Computed values

Hf₂NbN₃ (I4/mmm, no. 139) was studied in r²SCAN+rVV10 (remark: doubtful), where its density of states within about 0.4 eV of the Fermi energy equals 0.348 states/eV per atom. TiRuO₄ (P4̄2₁m, no. 113) ((100) plane strained biaxially by +0.5%) was studied in DFT (PBEsol), where its density of states within about 0.4 eV of the Fermi energy equals 0.499 states/eV per atom, its energy relative to the unstrained structure equals 0.343 meV atom⁻¹ and its average in-plane normal stress (+ tensile, − compressive) equals 1.135 GPa. Co3Ir2Si10 (R-3m) (-2.4% biaxial strain in the (010) plane, other dimensions held) was studied in DFT (r2SCAN), where its density of states within about 0.4 eV of the Fermi energy equals 0.282 states/eV per atom, its energy relative to the unstrained structure equals 23.73 meV atom⁻¹ and its average in-plane normal stress (+ tensile, − compressive) equals -12.36 GPa. IrPtCu₉Al (Imm2, no. 44) ((001) plane strained biaxially by -3%) was studied in DFT-LDA, where its density of states within about 0.4 eV of the Fermi energy equals 0.388 states/eV per atom, its energy relative to the unstrained structure equals 10.82 meV atom⁻¹ and its average in-plane normal stress (+ tensile, − compressive) equals -5.318 GPa. W₃ReSe₈ (P6̄m2, no. 187) (at a pressure of 3 GPa) was studied in DFT-LDA (remark: doubtful: the average over energy may be far from the value at the Fermi level itself, and can even change the other way), where its density of states within about 0.4 eV of the Fermi energy equals 0.237 states/eV per atom. Within optB88-vdW, Ti₂TaRu₃ (Cmmm, no. 65) (remark: doubtful) is found to have a density of states within about 0.4 eV of the Fermi energy of 0.598 states/eV per atom. Fe₆Co₆PtNi (P4mm, no. 99) (+1% biaxial strain in (100), no Poisson relaxation) was studied in DFT (PBE), where its density of states within about 0.4 eV of the Fermi energy equals 0.852 states/eV per atom, its spin polarization near the Fermi level equals -60.24 %, its largest atomic spin magnetic moment equals 2.832 μB, its energy relative to the unstrained structure equals 3.102 meV atom⁻¹ and its average in-plane normal stress (+ tensile, − compressive) equals 3.998 GPa. Within DFT (PBEsol), TaWAl₂N₄ (P3m1, no. 156) is found to have a density of states within about 0.4 eV of the Fermi energy of 0.530 states/eV per atom. CdGeAs₂ (Pmm2, no. 25) was studied in DFT (r2SCAN), where its density of states within about 0.4 eV of the Fermi energy equals 0.171 states/eV per atom. Within DFT (PBEsol), PtAl4 (Ccce) is found to have a density of states within about 0.4 eV of the Fermi energy of 0.397 states/eV per atom. Within MS2, Ru₁₁Mo (Pmm2, no. 25) (+3% [100] uniaxial strain, lateral dimensions fixed) is found to have a density of states within about 0.4 eV of the Fermi energy of 0.822 states/eV per atom, an energy relative to the unstrained structure of 21.05 meV atom⁻¹ and a uniaxial normal stress (compression negative) of 15.93 GPa. TaO₂ (Pa3̄, no. 205) was studied in SCAN, where its density of states within about 0.4 eV of the Fermi energy equals 0.718 states/eV per atom. ZrW₅N₆ (P3̄1m, no. 162) (+1% uniaxial strain parallel to [11̄00]) was studied in WC, where its density of states within about 0.4 eV of the Fermi energy equals 0.434 states/eV per atom. Ni8GeSi7 (Cm) (+1.6% biaxial strain in the (001) plane) was studied in DFT (r2SCAN), where its density of states within about 0.4 eV of the Fermi energy equals 0.296 states/eV per atom and its average in-plane normal stress (+ tensile, − compressive) equals 3.037 GPa. NiCo₃Si₈ (R3̄m, no. 166) (at a pressure of 7.5 GPa) was studied in DFT (PBE), where its density of states within about 0.4 eV of the Fermi energy equals 0.258 states/eV per atom. CrPdOSe (Pm) (-0.8% uniaxial strain along [001]) was studied in WC, where its density of states within about 0.4 eV of the Fermi energy equals 0.595 states/eV per atom and its largest atomic spin magnetic moment equals 2.416 μB. Within DFT (PBE), Ta2AsP (Imm2) is found to have a density of states within about 0.4 eV of the Fermi energy of 0.185 states/eV per atom and an energy per atom referenced to the P6̄m2-ordered phase with 25% unlike pairs of 20.59 meV atom⁻¹. CuMnSb (I-4m2) (+2% uniaxial strain along [001], other dimensions held) was studied in DFT (PBEsol), where its density of states within about 0.4 eV of the Fermi energy equals 0.397 states/eV per atom, its largest atomic spin magnetic moment equals 3.873 μB, its energy relative to the unstrained structure equals 2.333 meV atom⁻¹ and its uniaxial normal stress (compression negative) equals 2.235 GPa. In experiments on unstrained CuMnSb (cubic half-Heusler, F-43m), the ordered moment is 3.95 μB (for Mn). Mg₂Re₂O₇ (Fd3̄m, no. 227) was studied in DFT (PBEsol), where its density of states within about 0.4 eV of the Fermi energy equals 0.458 states/eV per atom and its spin polarization near the Fermi level equals 11.26 %. NbW3SSe7 (P3m1) (+2% uniaxial strain along [1-100]) was studied in DFT (PBE) (remark: doubtful), where its density of states within about 0.4 eV of the Fermi energy equals 0.209 states/eV per atom. Ru₅NiGe₃Si₃ (Imm2, no. 44) was studied in WC, where its density of states within about 0.4 eV of the Fermi energy equals 0.430 states/eV per atom. Within vdW-DF-cx+U, MoWO₅ (Cmmm, no. 65) is found to have a density of states within about 0.4 eV of the Fermi energy of 0.329 states/eV per atom. Within LAK, SrHfRu₂Ge₂ (Pmn2₁, no. 31) (+2% uniaxial strain parallel to [010]) is found to have a density of states within about 0.4 eV of the Fermi energy of 0.545 states/eV per atom. Ti₇NiSi₈ (Pm, no. 6) was studied in DFT (PBEsol), where its density of states within about 0.4 eV of the Fermi energy equals 0.582 states/eV per atom.